Computed values

Q: What does r2SCAN+rVV10 give for SrCeCuTe3 in Cmcm?
A: The ΔE_hull is 22 meV atom⁻¹, the cohesion energy is 4.41 eV atom⁻¹, the density ρ is 6.00 g/cm³ and the formation enthalpy with spin-orbit coupling is -1.407 eV atom⁻¹.

Task: estimate the r2SCAN+rVV10 result for C10H8N4S in P3_221.
Answer: computed smallest valence-to-conduction band separation at the same k-point 4.02 eV

Q: What does r2SCAN give for NiCuAl in P6_3/mmc?
A: The mean interband ε″ (800–2500 nm) is 11.

Task: estimate the r2SCAN result for Y2CoPt3Ge4 in P-4m2.
Answer: density of states at the Fermi level with spin-orbit coupling 0.45 per eV per atom

Task: estimate the r2SCAN+rVV10 result for K3Po2 in C2/c.
Answer: electric field gradient V_zz at Po 90.4 ×10²¹ V/m² and (V_xx − V_yy)/V_zz at the Po site 0.04

Q: What does r2SCAN give for Mo2Rh5Pt5 in C2/m?
A: The atomic volume is 14.6 Å³/atom.

Q: What does r2SCAN give for Cs2RbHoF6 in P2_1/c?
A: The electron effective mass m* is 0.49 m_0.

Task: estimate the r2SCAN result for CaSc3Ga4 in P4/mmm.
Answer: mean interband ε″ (800–2500 nm) 23

Task: estimate the r2SCAN result for Hg3ZrSe2F6 in P-3m1.
Answer: electric field gradient V_zz at Zr 2.37 ×10²¹ V/m², (V_xx − V_yy)/V_zz at the Zr site 0.00, size of the Zr NMR quadrupolar coupling C_Q 10.1 MHz, Zr NQR frequency ν_NQR (highest line) 3.03 MHz, electric field gradient V_zz at Se -6.21 ×10²¹ V/m² and (V_xx − V_yy)/V_zz at the Se site 0.00

Q: What does r2SCAN give for CrNi5 in P-62m (remark: metallic, and in good metals electrons carry most of the heat)?
A: The K/μ is 2.34, the P-wave velocity V_P is 6.06 km s⁻¹, the transverse elastic wave velocity v_t is 3.16 km s⁻¹, the v_m is 3.54 km s⁻¹, the Debye temperature is 475 K and the theoretical minimum κ_L is 1.4 W/m·K.

Task: estimate the r2SCAN+rVV10 result for AgRh4Te8 in F-43m.
Answer: shortest Rh–Te bond length 2.64 angstrom and shortest Ag–Te bond length 2.67 angstrom

Q: What does r2SCAN+rVV10 give for MgInAs in R-3m?
A: The bare plasma frequency ω_pl is 2.44 eV, the r.m.s. Fermi speed is 5.85 ×10⁵ m/s, the interconnect figure of merit ρλ is 49.2 ×10⁻¹⁶ Ω m², the lowest free-carrier plasma energy is 2.14 eV, the largest principal value of ω_p is 2.58 eV and the product of bulk resistivity and mean free path (ρ_0λ) along the optimal axis is 43.8 ×10⁻¹⁶ Ω m².

Experiment gives Cr3Ga (Pm-3n) a formation enthalpy of -47.1 kJ/mol (give or take 0.019, by high-temperature direct synthesis calorimetry).
Task: estimate the r2SCAN result for Cr3Ga in Fm-3m.
Answer: enthalpy of formation -0.05 eV atom⁻¹

Q: What does r2SCAN+U give for AgCu4F7 in Imm2?
A: The ΔE_hull is 136 meV atom⁻¹ and the density ρ is 5.53 g/cm³.

Q: What does r2SCAN give for Ag2PdIrF8 in P-1?
A: The shortest Ir–F bond length is 1.93 angstrom, the shortest Pd–F bond length is 1.96 angstrom and the shortest Ag–F bond length is 2.32 angstrom.

Q: What does r2SCAN+rVV10 give for Na3Ba2PaS6 in C2/m?
A: The average Bader volume of Na is 10.2 Å³, the average Bader volume of Ba is 26.8 Å³, the average Bader volume of Pa is 18.8 Å³ and the average Bader volume of S is 36.0 Å³.

Q: What does r2SCAN+rVV10 give for SrLaAgSe3 in Pnma?
A: The electric field gradient V_zz at La is 1.78 ×10²¹ V/m², the (V_xx − V_yy)/V_zz at the La site is 0.93, the size of the La NMR quadrupolar coupling C_Q is 8.88 MHz and the La NQR frequency ν_NQR (highest line) is 1.73 MHz.

Task: estimate the r2SCAN result for Ta2V3Mn in R-3m.
Answer: bare plasma frequency ω_pl 3.89 eV, r.m.s. Fermi speed 4.59 ×10⁵ m/s, interconnect figure of merit ρλ 15.7 ×10⁻¹⁶ Ω m², lowest free-carrier plasma energy 3.70 eV, largest principal value of ω_p 4.26 eV and product of bulk resistivity and mean free path (ρ_0λ) along the optimal axis 12.8 ×10⁻¹⁶ Ω m²

Task: estimate the r2SCAN result for Pd4PtBi in C2/m.
Answer: average Pd Bader charge -0.10 e, average Pt Bader charge -0.39 e and average Bi Bader charge 0.79 e

Task: estimate the r2SCAN result for Sr2Rh2Al in C2/c.
Answer: average Sr Bader charge 1.26 e, average Rh Bader charge -1.92 e and average Al Bader charge 1.32 e

Q: What does r2SCAN+rVV10 give for Rb3Sr2CaCl9 in P-3m1?
A: The m_e* in the ab plane is 0.46 m_0 and the conduction-band effective mass along c is 0.45 m_0.

Q: What does r2SCAN+U give for BaNi(CO3)2 in R-3?
A: The atomic volume is 12.3 Å³/atom.

Q: What does r2SCAN give for K4Nb2Si8O23 in P-1?
A: The average Bader volume of K is 21.2 Å³, the average Bader volume of Nb is 9.1 Å³, the average Bader volume of Si is 2.8 Å³ and the average Bader volume of O is 17.5 Å³.

Q: What does r2SCAN give for BaTl3 in Cmcm?
A: The real dielectric function ε_1(633 nm) is -11 and the imaginary dielectric function ε_2(633 nm) is 18.